Simulation summary

Zn2PdTi (Fm-3m)
functional: r2SCAN
formation energy per atom: -0.39 eV per atom

VSiO4 (I41md)
functional: LDA
volume: 8.6 Å3/atom

ordered Zr0.25Hf0.75Si (Pm), (001)-plane biaxial strain: -2.4%
functional: PBE
volume: 16.9 Å3/atom

Ni3PtFe4 (P4/mmm), strained +4.5% in shear between [001] and [110]
functional: PBEsol
calculated band gap: 0.00 eV

NbAgO3 (Cmcm), +0.5% uniaxial deformation along [001]
functional: PET-OMAD-S (machine-learned potential)
energy relative to the unstrained structure: 0.255 meV atom⁻¹
σ (uniaxial, tension positive): 1.378 GPa

Mo2TiSiC4 (P3m1), P3m1 ordered phase, 40% dissimilar pairs
functional: PBEsol
calculated band gap: 0.00 eV

KNaSe (P4/nmm)
functional: PBEsol
remark: without LO-TO splitting
highest optical phonon frequency at Γ: 192 cm^-1

TaTiSiGe (Pmmm), -2% uniaxial deformation along [100]
functional: AM05
calculated band gap: 0.00 eV

wurtzite AlN (P63mc), at 5 GPa
functional: MEAM (force field)
volume: 10.2 Å3/atom
measured: AlN (P63mc) at ambient pressure: volume 10.43 Å³/atom (diffraction)

ordered Ni3Ge0.5Si0.5 (P4/mmm), (001)-plane biaxial strain: -2.4%
functional: PET-OMat-S (machine-learned potential)
volume: 10.8 Å3/atom

TiW2S3Se3 (P3m1)
functional: rev-vdW-DF2
DOS within ~0.2 eV of EF: 0.352 states/eV per atom

PbAg2GeO4 (P-3m1), at 4 GPa
functional: HSE03
calculated band gap: 0.00 eV

CuPt2Co (Pmmm)
functional: EAM (force field)
polycrystalline shear modulus in the Voigt-Reuss-Hill approximation: 59.70 GPa
Young's modulus (Voigt–Reuss–Hill average): 163.9 GPa
polycrystalline Poisson's ratio ν (Hill average): 0.373
polycrystalline longitudinal sound velocity: 4.218 km/s
polycrystalline transverse sound velocity: 1.898 km/s
ΘD (elastic): 272.1 K

CrMoN2 (P-3m1), +1.2% biaxial strain in the (0001) plane
functional: r2SCAN
remark: doubtful
DOS within ~0.2 eV of EF: 0.684 states/eV per atom
average Fermi velocity: 4.249 10⁵ m/s

rhombohedral TiBaO3
functional: WC
orientationally averaged effective hole mass (harmonic average): 1.145 m0

Al2GaP3 (P3m1)
functional: PBE
ε(0): 11.2

Cd4As2Se (P-6m2)
functional: optB88-vdW
DOS within ~0.2 eV of EF: 0.100 states/eV per atom

perovskite RbMnF3 (Pm-3m), +1.6% biaxial strain in the (001) plane
functional: r2SCAN
magnetic moment: 0.00 μ_B/atom

Ba2SrPb3O9 (Pm)
functional: PBEsol
formation energy per atom: -1.73 eV per atom

BaHI (P4/nmm), strained +2.25% in shear between [100] and [001]
functional: LDA
electron effective mass m*: 0.45 m0

15R-SiC, (0001)-plane biaxial strain: -0.75%
functional: PBEsol
calculated band gap: 1.80 eV
measured: unstrained SiC (15R, R3m): band gap 3.05 eV (indirect, exciton gap)

Al2InGa3As6 (P31m), +0.8% biaxial strain in the (0001) plane
functional: HSE06@PBE
calculated direct gap Eg,dir: 1.059 eV

NbSiC2 (P63mc)
functional: PET-OMAD-S (machine-learned potential)
compression modulus: 192 GPa

ordered Ge0.5Sn0.5BrI (R3m), -1.2% uniaxial deformation along [1-100]
functional: PBE
orientationally averaged effective hole mass (harmonic average): 1.888 m0

InCuGeSe4 (I-4), (001)-plane biaxial strain: -1%
functional: r2SCAN
a: 5.746 Å
length of lattice vector c: 10.82 Å
crystal density: 5.271 g/cm³
average nearest-neighbor distance: 2.422 Å
d_min(Se–first shell): 2.387 Å
distance from selenium to the furthest atom in its first coordination sphere: 2.609 Å

W (Im-3m)
functional: WC
volume: 15.8 Å3/atom
measured: volume 15.85 Å³/atom (298 K, diffraction)

ZnBa2SeO6 (Fm-3m)
functional: PBE
remark: without LO-TO splitting
highest optical phonon frequency at Γ: 581 cm^-1

NbHf2FeO8 (Cmm2)
functional: LDA
remark: doubtful
electron effective mass m*: 1.65 m0

γ-Si3N4, (110)-plane biaxial strain: -0.8%
functional: PET-OMAD-S (machine-learned potential)
energy relative to the unstrained structure: 2.566 meV atom⁻¹
average in-plane stress (tensile positive): -6.249 GPa

CdCr2B2O7 (Pmn21)
functional: PBE+U
formation energy per atom: -2.29 eV per atom

WMoO6 (Pm), +1.2% biaxial strain in the (001) plane
functional: optB88-vdW
calculated band gap: 1.44 eV

V2GeO (Cmmm)
functional: LDA
DOS within ~0.2 eV of EF: 0.734 states/eV per atom